Simulation summary

tetragonal ZrOS (space group P4/nmm, tetragonal), (001) plane strained biaxially by +1.5% by PBE (remark: doubtful) => ε(0) 24.9
ScAlN2 (space group P3m1, trigonal), keeping the AlGaN2 lattice by PBE => ε(0) 10.5
MgO (space group Fm-3m, cubic), +3% (111) biaxial strain, out-of-plane dimension fixed by r2SCAN => ε(0) 11.9 [observed: unstrained MgO (cubic, Fm-3m): static permittivity = 9.65 (298 K)]
3C-SiC (space group F-43m, cubic), (110) plane strained biaxially by +0.75% by PBE => ε(0) 10.4 [observed: unstrained SiC (β, F-43m): static permittivity = 9.72 (300 K)]
Li2NbBiO6 (space group R-3, rhombohedral), (0001) plane strained biaxially by +0.75% by PBE => ε(0) 49.2
Ba2ZrPbO6 (space group I4/m, tetragonal) by PBEsol => ε(0) 31.3
YGaN2 (space group R-3m, rhombohedral) by PBEsol => ε(0) 51.1
Ge2SSe3 (space group C2), -0.8% uniaxial strain along [001] by PBE => ε(0) 10.0
Sr2ZrTiO6 (space group Fm-3m, cubic) by LDA => ε(0) 326.5
rorisite (CaFCl) by PBEsol => ε(0) 10.5
Na4HgSb2 (space group R-3m) by PBEsol (remark: doubtful) => ε(0) 11.3
LaYS3 (space group P3m1) by PBE => ε(0) 22.2
B5P3As2 (space group R3m, rhombohedral) by PBEsol => ε(0) 9.7
BaLaGaO4 (space group I4mm, tetragonal), ε_[001] = -3%, uniaxial by PBE => ε(0) 85.1
antifluorite Na2Se, ε_[001] = +2%, uniaxial by PBE => ε(0) 7.5
Cu2GaAlO4 (space group P-3m1, trigonal), ε_[11-20] = +1%, uniaxial by PBEsol => ε(0) 10.0
Rb2MgC2O6 (space group R-3m, rhombohedral) by PBEsol => ε(0) 6.7
SnGeSi2O8 (space group Immm) by PBEsol => ε(0) 14.2
InGaS2 (space group P-6m2, hexagonal), ε_[0001] = -1.5%, uniaxial by PBE+D3(BJ) (remark: doubtful) => ε(0) 9.7
layered LiCoO2 (space group R-3m) by r2SCAN => ε(0) 13.2
NaYF4 (space group R-3m) by PBEsol => ε(0) 9.6
rocksalt AgCl (space group Fm-3m, cubic), ε_[001] = +1.5%, uniaxial by r2SCAN => ε(0) 11.4 [observed: unstrained AgCl (cerargyrite, Fm-3m): static permittivity = 12.3]
2H delafossite CuAlO2 by r2SCAN => ε(0) 9.0 [observed: CuAlO2 (R-3m): static permittivity = 9.3 (single crystal, in the basal plane, infrared reflectance and fringe fit)]
SnSi4C5 (space group I-4, tetragonal) by r2SCAN => ε(0) 10.7